formula  space group  system  theory  remark  result  observed
argentous fluoride  P6_3/mmc, no. 194  -  DFT (r2SCAN)  -  volume 14.2 Å³ per atom  AgF (Fm-3m): volume 14.89 Å³/atom (diffraction)
zincblende magnesium telluride  -  -  G₀W₀@r2SCAN (with r2SCAN's spin-orbit coupling added)  -  calculated least direct gap by G0W0 with spin-orbit coupling 3.86 eV; calculated excess of the least direct gap over the band gap by G0W0 with spin-orbit coupling 0.00 eV  -
CsHf8Ti16C16S12  P-6m2, no. 187  -  DFT (r2SCAN)  -  net magnetic moment 0.00 μB per atom  -
K18Ni10Sn11O40  P1, no. 1  -  r2SCAN+U  -  volume 13.4 Å³ per atom  -
ScNiB3  R-3m  (0001) surface  DFT (r2SCAN)  -  adsorption energy of whole H2O in r2SCAN -0.41 eV  -
half-Heusler YPdSb  -  (100)-oriented surface  the study of adsorption in HSE06+D4 (starting from r2SCAN+rVV10's structures)  at this coverage  adsorption energy of H by HSE06+D4 0.34 eV  -
Zr6RuSn2  P-62m  -  DFT (r2SCAN)  -  formation energy -0.51 eV per atom  -
RbSbS3  Pca2_1, no. 29  -  hybrid DFT (HSE06)  -  calculated band gap 2.66 eV  -
PdSi2  Fm-3m  -  DFT (r2SCAN)  -  calculated band gap 0.00 eV  -
Lu3Zr13C14  Pm-3m  -  DFT (r2SCAN)  -  formation energy -0.87 eV per atom  -
Nb5Se8  C2/m  -  r2SCAN+rVV10  -  volume 20.8 Å³ per atom  -
Rb3Zn4InF12  Im-3m, no. 229  -  r2SCAN+rVV10  -  net magnetic moment 0.00 μB per atom  -